Computed values

Ca<sub>2</sub>MgO<sub>3</sub> (space group Immm); PBEsol; theoretical band gap: 4.10 eV
C2H6Cd (space group P21/c), at 2 GPa; HSE06+D3(BJ); theoretical band gap: 4.96 eV
Cu<sub>3</sub>AsS<sub>4</sub> (space group P-43m), +1% biaxial strain in the (111) plane; r²SCAN; theoretical band gap: 0.00 eV [experimental value: unstrained Cu3AsS4 (Pmn21): band gap = 1.24 eV]
W<sub>5</sub>Ge<sub>3</sub> (space group I4/mcm), +4.5% shear strain between [100] and [001]; BEEF-vdW; theoretical band gap: 0.00 eV
Mn4P3 (space group C2/m), at 9 GPa; HSE06; theoretical band gap: 0.00 eV
Hf<sub>3</sub>IrPdIn<sub>3</sub> (space group P-6), +2% biaxial strain in the (11-20) plane, other dimensions held; PBEsol; theoretical band gap: 0.00 eV
Ru<sub>2</sub>NiAl (space group Fm-3m), -0.5% biaxial strain in the (001) plane; LDA; theoretical band gap: 0.00 eV
Al<sub>4</sub>Ni<sub>3</sub>Ag (space group P-4m2), +0.8% uniaxial strain along [001]; optB88-vdW; theoretical band gap: 0.00 eV